Compound, Symmetry, Method, Theoretical E_gap [eV], measured
GaVO3, R-3, r2SCAN+rVV10, 0.29, -
WTe2, R3m, hybrid DFT (HSE06), 1.41, "WTe2 (1T' monolayer, Pmn21): band gap 0.06 eV (monolayer, film, ARPES)"
KMnO4, Pnma, DFT (r2SCAN), 2.18, -
CaPdO3, R-3, hybrid DFT (HSE06), 3.06, -
IrAsTe, P213, r2SCAN+D4, 1.05, -
CsKSn2Bi2, P3m1, hybrid DFT (HSE06), 0.21, -
K4CuO2I2, Fmmm, r2SCAN+rVV10, 1.34, -
Ba2VSeS4, C2/m, hybrid DFT (HSE06), 1.57, -
Rb2Ba(O2)2, I-42d, hybrid DFT (HSE06), 4.52, -
AgFePdF6, P312, r2SCAN+U, 1.68, -
KI7O18, P3, r2SCAN+rVV10, 3.15, -
LiBaVO4, P63, DD-r2SCANH with spin-orbit coupling, 7.18, -